Computed values

crystal; symmetry; case; functional; remark; result; measured
ZrGe2O6; P-31m; +6.75% shear strain between [11-20] and [0001]; DFT (LDA); -; calculated band gap 3.2 eV; -
Sn2Ge3Si3; R3m; -; vdW-DF3-opt1; -; density of states within about 0.2 eV of the Fermi level 0.043 states/eV per atom; -
AgZnPO4; I-4, tetragonal; -; r²SCAN+D3(BJ); without LO-TO splitting; highest zone-center phonon frequency 1027 cm-1; -
Rb2AsOF5; I4mm, tetragonal; -; DFT (LDA); doubtful; hole mass (harmonic mean over directions) 3.781 m_e; -
ZrSi2-type HfSi2; -; +0.5% biaxial strain in the (010) plane; DFT-PBEsol; -; "density of states within about 0.2 eV of the Fermi level 0.236 states/eV per atom; energy relative to the unstrained cell 0.765 meV/atom; mean in-plane stress, positive in tension 1.521 GPa"; -
cubic Ca2Sn; -; +1% uniaxial strain along [001]; DFT-HSE06; -; calculated band gap 1.0 eV; unstrained Ca2Sn (Pnma): band gap = 0.9 eV (298 K)
PdNiSn4; P4/mmm; at 4 GPa; r²SCAN+rVV10; -; volume 20 Å³/atom; -
InGa2N2As; Imm2, orthorhombic; -; MACE-MPA-0 (machine-learned potential); doubtful: it relaxed to a cell whose proportions differ from the given one's by over 8%; "shear modulus (Hill average) 25.66 GPa; Young's modulus (Hill average) 69.70 GPa; Poisson's ratio (Hill average) 0.358; Vickers hardness (empirical estimate) 3.874 GPa; longitudinal speed of sound in a polycrystal 4.387 km/s; transverse speed of sound in a polycrystal 2.061 km/s"; -
Sr2Cu2CdO2Se2; I4/mmm, tetragonal; -; DFT-HSE06; without LO-TO splitting; highest zone-center phonon frequency 603 cm-1; -
A-Gd2O3; -; -3.6% biaxial strain in the (10-10) plane, other dimensions held; HISS; without LO-TO splitting; highest zone-center phonon frequency 538 cm-1; unstrained Gd2O3 (Ia-3): highest zone-centre phonon = 569 cm⁻¹ (powder, Raman)
Pb2AlTaO6; R-3, rhombohedral; -; DFT-PBEsol; -; calculated smallest direct gap 2.617 eV; -
Sr3ZnO; Pm-3m; -; SevenNet-0 (machine-learned potential); -; "shear modulus (Hill average) 19.14 GPa; Young's modulus (Hill average) 49.70 GPa; elastic constant C11 64.66 GPa; elastic constant C12 29.20 GPa; elastic constant C44 20.15 GPa; Poisson's ratio (Hill average) 0.298"; -
La6Te4SO; C2/m, monoclinic; at 4 GPa; DFT-r2SCAN; without LO-TO splitting; highest zone-center phonon frequency 283 cm-1; -
InGaAsSb; I212121, orthorhombic; -; HISS; -; calculated smallest direct gap 0.575 eV; -
RbLiCu2Br4; I222; -; PET-OMAD-S (machine-learned potential); -; bulk modulus 11 GPa; -
TiAuZn2; Fm-3m, cubic; -; DFT-PBEsol; -; elastic Debye temperature 280.7 K; -
LiTaF6; Fm-3m; -; PET-MAD-S 1.6 (machine-learned potential); -; volume 15 Å³/atom; -
La2Ag3NiAl2; P3m1; -; PET-OMat-S (machine-learned potential); -; bulk modulus 70 GPa; -
ThNF; R-3m, rhombohedral; -; DFT-r2SCAN; -; volume 16 Å³/atom; -
Zr2Fe2Al; Immm, orthorhombic; -; DFT-r2SCAN; without LO-TO splitting; highest zone-center phonon frequency 338 cm-1; -
Ti6BAs2; P-62m, hexagonal; -; DFT-PBEsol; doubtful; phonon-limited resistivity at 300 K 31 μΩ cm; -
V3Mo3Sb2; R32, rhombohedral; -; DFT-PBEsol; -; "density of states within about 0.2 eV of the Fermi level 0.632 states/eV per atom; shear modulus (Hill average) 110.5 GPa; Young's modulus (Hill average) 283.5 GPa; elastic constant C11 362.1 GPa; elastic constant C12 144.3 GPa; elastic constant C13 149.8 GPa"; -
SnBrI3; P21, monoclinic; -; CAM-B3LYP; -; calculated smallest direct gap 5.106 eV; -
InAl3AsSb3; Cm, monoclinic; at 1 GPa; DFT-HSE06; -; "longest distance from As to its first shell of neighbours 2.551 Å; change in volume -1.701 %"; -